We ran DFT (r2SCAN) on Y2NiGa (No. 11) and found that its E_f is -0.54 eV per atom.

When a neutral O vacancy in MgGeTeO6 (P-31c) (O-rich) is calculated with r²SCAN+rVV10, the ΔE_f is 3.34 eV.

Experimentally, ZnGeAs2 (I-42d) has a volume of 22.40 Å³/atom (diffraction). We ran HSE06+D3 on chalcopyrite ZnGeAs2 (I-42d) and found that its cell volume per atom is 21.8 Å3/atom.

When ReAlGe (No. 107) is calculated with DFT (r2SCAN), the ΔE for the lowest-energy site swap of two unlike atoms is 0.36 eV.

When double perovskite LiBa2ReO6 is calculated with r²SCAN (on a learned potential's structures, which DFT didn't relax again where its forces were small, with any size correction from that potential's own relaxations), the interstitial Cu migration barrier along the lowest-energy path is 1.356 eV.

We ran DFT (r2SCAN) on KAgTe (No. 129) and found that its total magnetic moment per atom is 0.00 Bohr magnetons per atom.

We ran DFT (r2SCAN) on Y3IrGa3Ge2 (No. 189) and found that its cell volume per atom is 19.6 Å3/atom.

We ran DFT (r2SCAN) on a tetragonal PdS(121) slab and found that its surface energy per unit area is 0.88 J/m^2.

When CaPbTeO6 (No. 149) is calculated with r²SCAN+rVV10, the bulk modulus B_0 is 102 GPa.

We ran DFT (r2SCAN) on HfAg (No. 63) and found that its E_f is 0.10 eV per atom.

We ran hybrid DFT (HSE06) on Gd3CuO6 (No. 36) and found that its theoretical energy gap is 1.94 eV.

When ordered BTe0.0625Se0.9375 (No. 8) is calculated with r²SCAN+D4, the density ρ is 4.63 g/cc and the energy relative to competing phases is 32 meV/atom.

In experiments on YC2 (I4/mmm), the volume is 13.95 Å³/atom (diffraction). When tetragonal YC2 is calculated with DFT (r2SCAN), the cell volume per atom is 13.9 Å3/atom.

When ErNi4Ge (No. 65) is calculated with DFT (r2SCAN) (remark: 4f moments left out), the total magnetic moment per atom is 0.00 Bohr magnetons per atom.

We ran hybrid DFT (HSE06) on Sr2MoO5 (No. 1) and found that its E_f is -2.58 eV per atom.

We ran the study of a defect (r²SCAN, against HSE06's band edges) on interstitial Na in MgHgSi2P4 (I-4) and found that its defect formation energy at mid-gap under the most favorable growth conditions is 1.92 eV and its ΔE_f of the interstitial (E_F at mid-gap, μ of the pure element) is 0.65 eV.

When a (110)-oriented surface of K6Zn4O6(O2) (No. 2) (slab: large) is calculated with the study of adsorption in HSE06+D4 (starting from r²SCAN's structures), the ΔE_ads of H (HSE06-D4) is -1.70 eV.

We ran DFT (r2SCAN) on F at an interstitial site (F_i) in Ca2Pd9As3 (No. 15) and found that its binding energy for single-F insertion is 3.09 eV, its effective volume of one added fluorine atom is 20.9 Å3 and its F-induced change in net cell magnetic moment (one atom added) is 0.00 μ_B.

When a PrHfPd6(110) slab (No. 123) is calculated with DFT (r2SCAN), the surface energy per unit area is 1.72 J/m^2.

When Rb3Sb2Cl9 (No. 62) is calculated with r²SCAN+rVV10, the cell volume per atom is 30.4 Å3/atom.

When the (130) surface of Ca2ZnAs2 (Cmc21) is calculated with DFT (r2SCAN), the valence band maximum below the vacuum level is 3.57 eV.

Measurements on HfAl3 (I4/mmm) find a band gap of 0 eV (metallic, no gap). When D023 HfAl3 is calculated with DFT (PBEsol), the theoretical energy gap is 0.00 eV.

When ThNBr (P4/nmm) is calculated with hybrid DFT (HSE06), the theoretical E_g^dir is 3.79 eV and the theoretical energy gap including spin-orbit interaction is 3.62 eV.

When Zr3As (No. 86) is calculated with r²SCAN+rVV10, the E_f is -0.85 eV per atom.